Simulation summary

VMoO5 (vanadyl molybdate) [Amm2, No. 38], lattice fixed to that of NbMoO5
functional: GGA-PBEsol
DOS near EF (about ±0.2 eV): 0.350 states/eV per atom
spin polarization near EF: 63.04 %
maximum atom-resolved spin moment: 0.649 Bohr magnetons
expt.: unstrained VMoO5 (P4/n): ordered moment 0.41 μB (for V, 2 K, neutron powder diffraction)

Al6NP2As3 [P3m1]
functional: MACE-MPA-0 (machine-learned potential)
ΔHf: -0.52 eV per atom

MgZnO2 [P3m1, No. 156]
functional: SevenNet-l3i5 (machine-learned potential)
Hill shear modulus: 42.77 GPa
VRH Young's modulus: 114.7 GPa
second-order elastic constant C11: 185.6 GPa
second-order elastic constant C12: 101.1 GPa
second-order elastic constant C13: 86.76 GPa
second-order elastic constant C33: 164.6 GPa

PtAg5 [P-3m1]
functional: GGA-PBE
DOS near EF (about ±0.2 eV): 0.299 states/eV per atom

InB2AlP4 [Amm2], +2% uniaxial strain along [001], other dimensions held
functional: GGA-PBEsol
calculated E_gap: 0.22 eV

WSeO6 [P6/mmm]
functional: GGA-PBEsol
ΔHf: -1.10 eV per atom

Pb2HfTiO6 [P4/mmm, No. 123]
functional: GGA-PBEsol
remark: doubtful
electron effective mass: 0.73 mₑ

RuCuAl12 [Amm2, No. 38], at 2.5 GPa
functional: GGA-PBEsol
a-axis lattice constant: 8.736 Å
length of lattice vector b: 7.461 Å
lattice parameter c: 6.552 Å
theoretical density: 3.798 g cm⁻³
average nearest-neighbor distance ⟨dNN⟩: 2.539 Å
minimum first-shell coordination distance d_min of Ru: 2.485 Å